## S₃SeW₂ (space group P3m1)
rev-vdW-DF2 results
average volume per atom: 18.6 A^3/atom

## HfSe₂Te₂Ti, sheet, in-plane εxx = εyy = -1%
PBE results
near-Fermi-level density of states (DOS, window half-width ≈ 0.2 eV): 0.324 states/eV per atom
elastic strain energy: 1.675 meV atom⁻¹
average in-plane stress σ2D (+ tensile, − compressive): -0.632 N/m

## Li₂TaNbO₆ (lithium tantalum niobium oxide) (space group Pmm2)
r2SCAN results
remark: doubtful: it includes the strain energy of another functional's geometry
enthalpy of formation: -2.83 eV per atom

## Eu₃CdO₄ (europium cadmium oxide) (space group Pm3̄m)
MACE-MPA-0 (machine-learned potential) results
incompressibility: 96 GPa

## α-GeTe (space group R3m)
SCAN results
average volume per atom: 26.4 A^3/atom
measured: GeTe (Fm-3m): volume = 27.16 Å³/atom (diffraction)

## AlAs (aluminum arsenide) (space group Pa3̄)
LDA results
average volume per atom: 20.5 A^3/atom
measured: AlAs (F-43m): volume = 22.67 Å³/atom (diffraction)

## B3P2As (space group I-4m2)
PBEsol results
computed VBM–CBM gap: 0.96 eV

## InAlN2 (space group P3m1), +1.5% biaxial strain in the (0001) plane
PBEsol results
average volume per atom: 13.2 A^3/atom

## SnSb2Te4, sheet, -1.2% biaxial strain in its plane
PBEsol results
VBM depth below vacuum: 4.85 eV

## In2AlGaS6 (space group R3)
PBE results
computed VBM–CBM gap: 0.66 eV

## GeO₈Si₃ (space group Cmmm), -1.5% (001) biaxial strain
PBEsol results
longest Si bond length in the first coordination shell: 1.809 Å
(001) out-of-plane strain: 0.880 %

## Ba₅CFe₄O₁₃ (space group Pm)
PBE+U results
unit-cell parameter a: 9.220 Å
lattice parameter b: 3.961 Å
lattice parameter c: 9.226 Å
angle between the a and c axes of the conventional cell: 90.20 °

## EuGe2-type BaSi₂
r2SCAN results
near-Fermi-level density of states (DOS, window half-width ≈ 0.2 eV): 0.275 states/eV per atom
mean carrier speed at the Fermi energy: 5.723 10⁵ m/s

## fluorite-type NiSi₂
PET-OMat-S (machine-learned potential) results
lowest optical phonon frequency at Γ (imaginary shown as negative): 293.1 1/cm

## Ge₄S₂SeTe (space group Pm), -1% uniaxial deformation along [100]
rev-vdW-DF2 results
unit-cell parameter a: 4.408 Å
lattice parameter b: 3.881 Å
lattice parameter c: 11.03 Å
mass per unit volume: 4.941 g/cm3
mean NN distance: 2.505 Å
d_min(Se–first shell): 2.607 Å

## La₂Ti₂O₇ (lanthanum titanium oxide) (space group Cmc2₁)
r2SCAN results
computed VBM–CBM gap: 3.35 eV
measured: La2Ti2O7 (P21): optical gap = 4.0 eV

## Pb₂ZrTiO₆ (lead zirconium titanium oxide) (space group Pmm2), uniaxially strained by -4.5% along [010], zero transverse strain
PBEsol0 results
computed lowest direct bandgap: 4.152 eV

## MoS₂Se₂W (space group P3m1)
LDA results
remark: doubtful: it includes the strain energy of another functional's geometry
enthalpy of formation: -0.85 eV per atom

## CaFeOS (space group Cmc2₁), -1% (001) biaxial strain
PBE results
unit-cell parameter a: 3.708 Å
lattice parameter b: 6.450 Å
lattice parameter c: 11.21 Å
mass per unit volume: 3.566 g/cm3
mean NN distance: 2.076 Å
d_min(O–first shell): 1.882 Å

## C₄PbSi₃ (space group Amm2), Pm-ordered
PET-OMAD-S (machine-learned potential) results
energy relative to the Amm2 ordering: 0.000 meV atom⁻¹

## GeSi₉ (space group I4̄m2)
PBEsol results
computed lowest direct bandgap: 0.403 eV

## CsCl-type BrCs (space group Pm3̄m)
PBE results
computed lowest direct bandgap: 4.261 eV
measured: band gap = 7.3 eV

## CaAgScN₂ (calcium silver scandium nitride) (space group R3m)
PET-MAD-S 1.6 (machine-learned potential) results
average volume per atom: 14.9 A^3/atom

## TiRu₂In intermetallic (space group P4/mmm)
PET-MAD-S 1.6 (machine-learned potential) results
C44: 66.50 GPa
Voigt-Reuss-Hill Poisson ratio ν_VRH: 0.290
longitudinal sound velocity vl (polycrystalline): 5.401 km/s
S-wave velocity of the polycrystalline material: 2.939 km/s
elastic Debye temperature θD: 391.2 K